Calculated properties

| compound | space group | case | theory | remark | result | experimental value |
|---|---|---|---|---|---|---|
| orthorhombic Cu₂KNbSe₄ | Ama2 | - | PBE | - | volume 27.1 Å³ per atom | volume 25.42 Å³/atom (diffraction) |
| tetragonal Al₂NbRu₄Ti | P4/mmm | ε_biax = +2% in the (001) plane | vdW-DF | - | density of states within about 0.2 eV of the Fermi level 0.660 states/eV per atom; energy relative to the unstrained cell 13.11 meV/atom; mean in-plane stress, positive in tension 6.790 GPa | - |
| GaS | - | isolated sheet | PBEsol | - | electron affinity 3.65 eV | - |
| trigonal ordered MoS₁.₂₅Se₀.₇₅ | P3m1 | - | PBE+D3(BJ) | - | formation energy -0.87 eV per atom | - |
| trigonal ordered Hf₀.₅Ti₀.₅S₀.₅Se₁.₅ | P3m1 | - | PBE+D3(BJ) | - | density 6.305 g/cm³; mean distance to the nearest neighbour 2.576 Å; lattice constant a 3.578 Å; lattice constant c 23.54 Å; mean distance from the Ti site to its 6 nearest neighbours 2.562 Å | - |
| Ta7NbC2N2 | Pm | -3.6% biaxial strain in the (010) plane, other dimensions held | r²SCAN | - | mean distance to the nearest neighbour 2.111 Å; shortest distance from C to its first shell of neighbours 2.117 Å; longest distance from C to its first shell of neighbours 2.152 Å | - |
| trigonal Co₉Cu₅ | P3m1 | ε_biax = -0.8% in the (0001) plane | PBEsol | - | strain normal to the (0001) plane 0.512 % | - |
| tetragonal ordered MgHf₀.₅Ti₀.₅O₃ | I4mm | - | mBJ | doubtful | hole mass (harmonic mean over directions) 2.286 m_e | - |
| rhombohedral CuGeMg₂O₄ | R3m | - | PBE | - | density of states within about 0.2 eV of the Fermi level 0.431 states/eV per atom | - |
| hexagonal CoSc₆Te₂ | P6̄2m | - | PET-MAD-S 1.6 (machine-learned potential) | - | volume 21.6 Å³ per atom | - |
| alpha-quartz O₂Si | - | - | PBE | - | lattice constant a 5.023 Å; lattice constant c 5.511 Å; density 2.486 g/cm³; mean distance to the nearest neighbour 1.625 Å | a = 4.9, c = 5.39 Å (α quartz, 298 K), density 2.65 g/cm³ (β-quartz (low-temperature form, trigonal), 293 K) |
| tetragonal Ge₃Si₂Sn | I4̄m2 | - | r²SCAN | - | bulk modulus 73 GPa | - |
| tetragonal O₂SnZn | P4mm | - | PBE+D3(BJ) | - | static dielectric constant 13.0 | - |
| hexagonal Ba₃CaO₉V₂ | P6₃/mmc | - | PBE+U | - | volume 14.6 Å³ per atom | - |
| nevskite (BiSe) | P-3m1 | -0.8% biaxial strain in the (0001) plane | PBE+D3(BJ) | - | lattice constant a 4.184 Å; lattice constant c 22.82 Å; density 8.294 g/cm³; mean distance to the nearest neighbour 2.926 Å; shortest distance from Se to its first shell of neighbours 2.863 Å; longest distance from Se to its first shell of neighbours 3.079 Å | unstrained BiSe (P-3m1): a = 5.99 Å (298 K), density 7.98 g/cm³ |
| PbHfO3 | Pm-3m | on the lattice of PbTiO3 | PBEsol | - | hole mass (harmonic mean over directions) 0.381 m_e | - |
| ordered InSe₀.₇₅S₀.₂₅ | - | isolated sheet, +2.4% in-plane biaxial strain | PW91 | - | theoretical smallest direct gap 1.249 eV | - |
| rhombohedral C₆Fe₁₂Tm | R3̄m | - | PBE | - | volume 9.4 Å³ per atom | - |
| tetragonal PbS₄Si | I4̄ | - | PBEsol | - | elastic constant C13 17.69 GPa; elastic constant C33 30.65 GPa; elastic constant C44 17.04 GPa | - |
| Sn2Ge3Te5 | C2/m | - | LDA | doubtful: it includes the strain energy of another functional's geometry | formation energy -0.14 eV per atom | - |
| monoclinic ordered Sn₀.₅Si₀.₅O₂ | Pc | +4.5% (001) biaxial strain, out-of-plane dimension fixed | PBEsol | - | electron effective mass 0.62 electron masses | - |
| monoclinic Cu₃Ni₂ | C2/m | ε_biax = -0.75% in the (100) plane | PBEsol | - | volume 10.8 Å³ per atom | - |
| rhombohedral AlN₇Sc₃Y₃ | R3m | - | PBE | - | formation energy -1.63 eV per atom | - |
| Zr2Pt2Te3Se5 | - | sheet | PBEsol | doubtful | work function 4.71 eV | - |
| Ga2BiBr | R3m | - | GLLB-SC | - | theoretical smallest direct gap 0.977 eV | - |
| Ag | Im-3m | - | PW91 | - | volume 18.1 Å³ per atom | Ag (Fm-3m): volume 17.05 Å³/atom (293 K, diffraction) |
| PdAu6Cu2Sn3 | P-3m1 | at 6 GPa | r²SCAN | - | theoretical band gap 0.00 eV | - |
| trigonal CGe₂Sn₃ | P3m1 | - | optB88-vdW | - | theoretical band gap 0.00 eV | - |
| C | Fd-3m | - | WC | - | theoretical smallest direct gap 5.597 eV | smallest direct gap 7.3 eV (diamond, 298 K) |
| MnP-type AsV | Pnma | +3% (010) biaxial strain, out-of-plane dimension fixed | PBE | - | theoretical band gap 0.00 eV | unstrained AsV (Pnma): band gap 0 eV (metallic, no gap) |
| Ba2LaAg5Te6 | C2/m | - | MS2 | doubtful: it includes the strain energy of another functional's geometry | formation energy -0.88 eV per atom | - |
| orthorhombic HfO₄Sn | Pmma | - | PBEsol | - | mean electronic relative permittivity 3.038; long-wavelength refractive index (mean over directions) 1.743; lowest optical phonon at the zone centre (negative if imaginary) 14.82 cm⁻¹ | - |